| Compound | Space group | System | measured | Theory | Remark | Computed minimum direct band gap [eV] |
|---|---|---|---|---|---|---|
| In4AlPAs4 | Cm | -3% biaxial strain in the (010) plane | - | rev-vdW-DF2 | - | 0.195 |
| Sc3InN4 | C2/m | - | - | HSE | - | 2.443 |
| luzonite-type In0.25Ga0.75P | - | - | - | HSEsol | - | 2.018 |
| FeNbSb half-Heusler | - | - | - | GW (G₀W₀@PBE) | - | 0.624 |
| cubic HfSrO3 | - | at 9 GPa | HfSrO3 (Pnma): band gap = 6.1 eV (film, spectroscopic ellipsometry) | PBE0@PBE | - | 6.578 |
| rhombohedral Cs2Rb2PBr | R-3m | on the lattice of Rb2Cs2PCl | - | WC | doubtful: the gap is so narrow that the bands may be crossed or inverted | 0.274 |
| hexagonal ZrSiC2 | P63mc | - | - | vdW-DF-cx | - | 0.710 |
| rhombohedral BeZn3Se4 (beryllium zinc selenide) | R3m | on the lattice of BeZn3S4 | - | GGA-PBEsol | - | 2.331 |
| MgZnGe2O6 | R3 | +1.6% uniaxial strain along [0001] | - | GGA-PBEsol | - | 2.985 |
| magnesite (MgCO3) | - | - | - | RPBE | - | 5.592 |
| cuprite Cu2O | - | - | band gap = 2.0 eV (cuprite) | GGA-PBE | - | 0.497 |
| cubic ordered Mg0.75Zn0.25O | Pm-3m | -0.5% uniaxial strain along [110] | - | PBE+D3 | - | 3.207 |
| monoclinic Y2GeSiO7 | Cm | -1% uniaxial strain along [001] | - | GGA-PBEsol | - | 4.441 |
| low cristobalite (SiO2) | - | - | SiO2 (P42/mnm): optical gap = 8.75 eV (single crystal, 290 K, optical absorption threshold) | PBE0@PBE | - | 8.173 |
| rhombohedral ScInO3 (scandium indium oxide) | R32 | - | - | GGA-PBEsol | - | 3.084 |
| monoclinic ordered Ga1.5Al0.5O3 | Cm | -2.25% biaxial strain in the (010) plane | Ga1.5Al0.5O3 (alloy, monoclinic beta, C2/m): band gap = 5.15 eV (film, XPS energy loss onset) | GGA-PBEsol | - | 2.976 |
| cubic AgVO3 (silver vanadium oxide) | Fd-3m | - | - | GGA-PBE | - | 1.036 |
| monoclinic In2AlN3 (indium aluminum nitride) | C2/m | - | - | GGA-PBEsol | - | 1.134 |
| orthorhombic ScPb2TaO6 (scandium lead tantalum oxide) | Amm2 | +3.6% biaxial strain in the (010) plane | - | HSE | - | 4.093 |
| trigonal ordered W0.75Mo0.25Se1.5Te0.5 | P3m1 | - | - | HSE | - | 1.544 |
| A-type La2O3 | - | - | La2O3 (C-form, Ia-3): optical gap = 5.6 eV (film, onset of strong absorption, UV absorption edge) | GW (G₀W₀@PBEsol) | - | 5.577 |
| rhombohedral LaAlH6 (lanthanum aluminum hydride) | R-3m | -0.5% biaxial strain in the (0001) plane | - | HSE | - | 4.137 |
| orthorhombic TiHfLaKO6 | Pmm2 | +2.4% biaxial strain in the (100) plane, other dimensions held | - | GGA-PBE | - | 2.775 |
| orthorhombic ordered In0.4Ga0.6P0.4As0.6 | Imm2 | at 2 GPa | - | DFT-LDA | - | 0.391 |